1. zinc-blende ZnTe, pressurized to 2 GPa: DFT (r2SCAN) (remark: without LO-TO splitting) highest optical phonon frequency at Γ 188 cm-1 [experiment: ZnTe (zinc blende, F-43m) at ambient pressure: highest zone-centre phonon 177 cm⁻¹ (single crystal, 300 K, off-resonance Raman)]
2. tetragonal SnIn2AgAu2 (space group No. 115), (001) in-plane biaxial strain of -1.5%: hybrid DFT (HSE06) (remark: without LO-TO splitting) highest optical phonon frequency at Γ 149 cm-1
3. triclinic In2HgCdF10 (space group No. 2): DFT (PBEsol) electron band mass 0.46 m_e
4. orthorhombic AlSc3Si2 (space group No. 71): vdW-DF3-opt2 volume 18.6 Å³ per atom
5. rhombohedral ordered Sr0.5Ca0.5S (space group No. 166): hybrid DFT (HSE06) computed direct band gap 4.125 eV
6. MnNi3S4 (space group P-43m), -0.75% biaxial strain in the (110) plane: hybrid DFT (HSE06) electronic DOS in a window of about ±0.2 eV centered on the Fermi energy 0.322 states/eV per atom, E(ε) − E(0) 0.713 meV/atom, mean in-plane normal stress in the tension-positive convention -0.931 GPa
7. orthorhombic Al2BiLaO6 (space group No. 44): DFT-LDA E_form -2.97 eV/atom
8. rhombohedral La2O3 (space group No. 167): DFT (PBEsol) (remark: without LO-TO splitting) highest optical phonon frequency at Γ 508 cm-1 [experiment: La2O3 (P-3m1): highest zone-centre phonon 408 cm⁻¹ (single crystal, Raman spectroscopy)]
9. rhombohedral SnGa2MgO6 (space group No. 146): DFT (r2SCAN) static dielectric constant 12.6
10. orthorhombic MoCr2Nb2Ta (space group No. 65), (010) in-plane biaxial strain of -1.2%: DFT (r2SCAN) maximum first-shell bond length around tantalum 3.132 Å, out-of-plane strain normal to (010) 1.286 %
11. Y2GeBrCl (space group C2/m): r2SCAN+D3(BJ) highest Γ-point phonon frequency of the simulation cell 236.1 cm-1, alloy formation enthalpy from the P-3m1 parent compounds Y2GeCl2 and Y2GeBr2 0.818 meV/atom
12. hcp Ru, uniaxially strained by -1.5% along [0001]: DFT-LDA (remark: without LO-TO splitting) highest optical phonon frequency at Γ 292 cm-1
13. monoclinic GaIn3N2SbAs (space group No. 8): BEEF-vdW electronic DOS in a window of about ±0.4 eV centered on the Fermi energy 0.139 states/eV per atom
14. tetragonal ordered Si0.125Ge0.875 (space group No. 115), uniaxially strained by -2% along [110]: GFN1-xTB (tight binding) E(ε) − E(0) 2.107 meV/atom, stress along the uniaxial loading direction (positive for tension) -1.298 GPa
15. hexagonal InZr5 (space group No. 189): DFT (PBEsol) bulk resistivity × MFP, basal plane 22.35 10⁻¹⁶ Ω m², ρλ along the c-axis 20.32 10⁻¹⁶ Ω m², polycrystalline Poisson's ratio ν (Hill average) 0.303, aggregate compressional wave velocity VP 4.784 km/s, transverse acoustic velocity vT in polycrystalline form 2.544 km/s, θD from elastic constants 301.6 K
16. monoclinic Sc3YO8 (space group No. 8), (010) in-plane biaxial strain of -0.8%: DFT (r2SCAN) (remark: without LO-TO splitting) highest optical phonon frequency at Γ 955 cm-1
17. orthorhombic Ru2BaKO6 (space group No. 47), at the lattice parameters of KBaTi2O6: DFT (PBEsol) net magnetic moment μ 0.26 μB per atom
18. tetragonal YbCs2Cl4 (space group No. 139), pressurized to 3 GPa: N12 lowest Γ-point phonon frequency excluding acoustic modes (imaginary reported as negative) 44.14 cm-1
19. trigonal Ni2YMgSi2 (space group No. 164): vdW-DF-C09 electronic DOS in a window of about ±0.2 eV centered on the Fermi energy 0.509 states/eV per atom
20. triclinic VNbCuO6 (space group No. 1): PBEsol+DMFT largest paramagnetic-state d-shell local moment at long times 0.788 μ_B, highest instantaneous on-site magnetic moment of the d electrons 1.449 μ_B
21. tetragonal Pb2AcAgSe4 (space group No. 139): DFT (r2SCAN) electron band mass 0.16 m_e
22. MgZn5Te6 (space group P3m1): DFT (PBEsol) harmonic mean of the directional hole effective masses 0.248 m_e, Hill shear modulus 20.28 GPa, Young's modulus (Voigt–Reuss–Hill average) 53.19 GPa, elastic stiffness coefficient c11 76.50 GPa, elastic stiffness coefficient c12 35.00 GPa
23. hexagonal ordered Zr0.5Hf0.5N (space group No. 187): DFT (PBEsol) electronic DOS in a window of about ±0.2 eV centered on the Fermi energy 0.260 states/eV per atom, Hill shear modulus 165.0 GPa, Young's modulus (Voigt–Reuss–Hill average) 412.6 GPa, elastic stiffness coefficient c11 529.5 GPa, elastic stiffness coefficient c12 153.3 GPa, elastic stiffness coefficient c13 136.7 GPa
24. tetragonal Mo7Nb (space group No. 139): WC electronic DOS in a window of about ±0.2 eV centered on the Fermi energy 0.586 states/eV per atom
25. rhombohedral BiInK2Cl6 (space group No. 146): DFT (r2SCAN) static dielectric constant 18.2
26. tetragonal RaLi2GeSe4 (space group No. 121), (001) in-plane biaxial strain of -0.8%: DFT (r2SCAN) volume 26.7 Å³ per atom
27. tetragonal LiAu3La4 (space group No. 123): DFT (r2SCAN) K0 46 GPa
28. monoclinic BiSb3Se6 (space group No. 8): SCAN+rVV10 E_form -0.26 eV/atom
29. cubic MnZrSr2O6 (space group No. 225): PET-OMat-S (machine-learned potential) (remark: not the ground state; without LO-TO splitting) highest optical phonon frequency at Γ 780 cm-1
30. spinel CdAl2O4 (space group Fd-3m): DFT-LDA volume 10.3 Å³ per atom
31. Al2B3N5 (space group Imm2), -2% biaxial strain in the (001) plane: DFT (r2SCAN) volume 7.4 Å³ per atom
32. hexagonal Zn2Pt3La (space group No. 191): DFT (r2SCAN) lattice parameter a 5.591 Å, c-axis length 3.983 Å, mass per unit volume 13.16 g cm⁻³, mean nearest-neighbor separation 2.674 Å